Simulation summary

formula  space group  case  theory  result  expt.
AlInN2  #156  -  DFT (PBE)  average volume per atom 13.4 Å^3/atom  -
rocksalt niobium monocarbide  #225  ε_biax = -0.8% in the (001) plane  DFT (PBEsol)  D(E) averaged from about 0.2 eV below to about 0.2 eV above EF 0.355 states/eV per atom; mean Fermi speed 8.261 10⁵ m/s; ħω_p (directional average) 7.640 eV; basal-plane Drude plasma energy ħω_p 7.674 eV; intraband plasma energy for polarisation parallel to the c axis 7.571 eV; ρ × λ (directional average) 7.053 10⁻¹⁶ Ω m²  -
Ni3CuIn2  P-6m2  -  DFT (PBEsol)  ab-plane ρ × λ 16.78 10⁻¹⁶ Ω m²; c-axis resistivity–mean free path product 10.38 10⁻¹⁶ Ω m²; νH 0.308; speed of sound (longitudinal, polycrystalline) 4.907 km/s; transverse acoustic velocity vT in polycrystalline form 2.583 km/s; Debye temperature ΘD from the average sound velocity 345.3 K  -
hexagonal zinc sulphide  -  external pressure of 5 GPa  DFT (PBEsol)  average volume per atom 18.2 Å^3/atom  ZnS (P63mc) at ambient pressure: volume = 19.81 Å³/atom (diffraction)